DFT results

Ti2Si (space group Cmcm, No. 63) was studied in GGA-PBEsol, where its theoretical band gap equals 0.00 eV.
Within SevenNet-l3i5 (machine-learned potential), VNi7 (space group I4/mmm) is found to have an elastic constant C44 of 106.0 GPa, a Poisson's ratio (Hill average) of 0.345, a longitudinal speed of sound in a polycrystal of 5.875 km/s, a transverse speed of sound in a polycrystal of 2.859 km/s and an elastic Debye temperature of 430.5 K.
Within HSE06 hybrid DFT, Mg6Te5Se (space group C2/m, No. 12) (uniaxially strained by -1.2% along [010]) (remark: doubtful) is found to have a mean electron effective mass of 0.23 electron masses.
InAl7N2P6 (space group Pmm2, No. 25) (under uniaxial strain of +2.4% in the [010] direction, other dimensions fixed) was studied in PET-OMAD-S (machine-learned potential), where its energy relative to the unstrained cell equals 5.749 meV/atom and its uniaxial stress, positive in tension equals 4.166 GPa.
Within GGA-PBEsol, AuAlS2 (space group I-42d, No. 122) (remark: without LO-TO splitting) is found to have a highest zone-center phonon frequency of 439 cm⁻¹.
Within HSE06 hybrid DFT, NaZn4As3 (space group R-3m) (-1.6% uniaxial strain along [11-20]) is found to have a theoretical band gap of 0.66 eV.
Within GGA-PBEsol, α-ThSi2-type lanthanum disilicide is found to have a formation energy of -0.73 eV per atom. Experiment gives LaSi2 (I41/amd) a formation enthalpy of -44.4 kcal/mol (298 K).
Ca4Au2S (space group P21/m, No. 11) was studied in r2SCAN meta-GGA, where its mean distance from the S site to its 4 nearest neighbours equals 2.676 Å.
Within PBEsol+D3, tetrafluoroethene (C2F4) (space group P21/c, No. 14) (under 2 GPa pressure) is found to have a theoretical smallest direct gap of 4.938 eV.
CaRuO4 (space group I41/amd, No. 141) ((001) plane strained biaxially by -3%, remaining dimensions unchanged) was studied in HSE06 hybrid DFT, where its theoretical smallest direct gap equals 2.518 eV and its largest spin moment on one atom equals 0.785 μB.
Within r2SCAN meta-GGA, antiperovskite Ca3SnO (space group Pm-3m) (+1.5% uniaxial strain along [111], other dimensions held) is found to have an energy relative to the unstrained cell of 1.853 meV/atom and a uniaxial stress, positive in tension of 1.941 GPa.
Co3NiAl2 (space group Cm, No. 8) was studied in HSE06 hybrid DFT (remark: doubtful: it includes the strain energy of another functional's geometry), where its formation energy equals -0.36 eV per atom.
Within WC, CuFeO2 (space group P63/mmc) (spins up-down-up-down) is found to have a largest spin moment on one atom of 1.055 μB and an energy relative to the parallel start of 4.121 meV per Fe atom. When CuFeO2 (R-3m) is measured, the ordered moment is 4.4 μB (for Fe, by neutron diffraction).
La2Pd2AlInGa4 (space group Pmm2, No. 25) was studied in GGA-PBEsol, where its density of states within about 0.2 eV of the Fermi level equals 0.466 states/eV per atom, its shear modulus (Hill average) equals 39.13 GPa, its Young's modulus (Hill average) equals 102.4 GPa, its Poisson's ratio (Hill average) equals 0.309, its longitudinal speed of sound in a polycrystal equals 4.360 km/s and its transverse speed of sound in a polycrystal equals 2.291 km/s.
Ba4Sn3Ge9 (space group Cm) (+1.6% uniaxial strain along [001]) was studied in r2SCAN meta-GGA, where its density of states within about 0.4 eV of the Fermi level equals 0.385 states/eV per atom, its energy relative to the unstrained cell equals 1.357 meV/atom and its uniaxial stress, positive in tension equals 0.964 GPa.
Within PBEsol+U, Ca3CuN2O (space group P4/mmm, No. 123) (uniaxially strained by +1% along [001]) is found to have a density of states within about 0.2 eV of the Fermi level of 0.516 states/eV per atom.